Calculated properties

We ran r2SCAN on Cu2TlInSe4 (P2221) (2 + 2 superlattice) and found that its volume is 25.1 Å³ per atom.
We ran r2SCAN on CoRhMo₂ (I4/mmm) and found that its volume is 13.6 Å³ per atom.
We ran rVV10 on alpha-Ta2C (P-3m1) and found that its volume is 14.2 Å³ per atom. When Ta2C (P-3m1) is measured, the volume is 13.77 Å³/atom (293 K, diffraction).
When Ti2Pb (Cmcm) is calculated with PBEsol, the volume is 18.5 Å³ per atom.